Calculated properties

C10H10O2S2 in #15, under biaxial strain of +1.5% in the (010) plane by rVV10 => cell volume per atom 10.3 A^3/atom; vs experimental value: unstrained C10H10O2S2 (C2/c): volume = 10.54 Å³/atom (153 K, diffraction)
MnO2 in #87 by DFT (PBEsol) (remark: not the ground state) => cell volume per atom 11.2 A^3/atom; vs experimental value: volume = 11.43 Å³/atom (diffraction)
Sc3S in #167 by SevenNet-l3i5 (machine-learned potential) => cell volume per atom 22.7 A^3/atom
Cs2PbCrCl6 in #225, non-spin-polarized by r2SCAN meta-GGA => cell volume per atom 29.1 A^3/atom
Ba2BiPO6 in #225 by rMS-RPBEl => cell volume per atom 13.9 A^3/atom
Ta2GaC MAX phase, +0.75% [1-100] uniaxial strain by r2SCAN meta-GGA => cell volume per atom 14.2 A^3/atom
Rb2ZrI3Br3 in #166, P = 2 GPa by r2SCAN meta-GGA => cell volume per atom 35.6 A^3/atom
Co3AuSn2 in #164, non-spin-polarized by DFT (PBEsol) => cell volume per atom 14.2 A^3/atom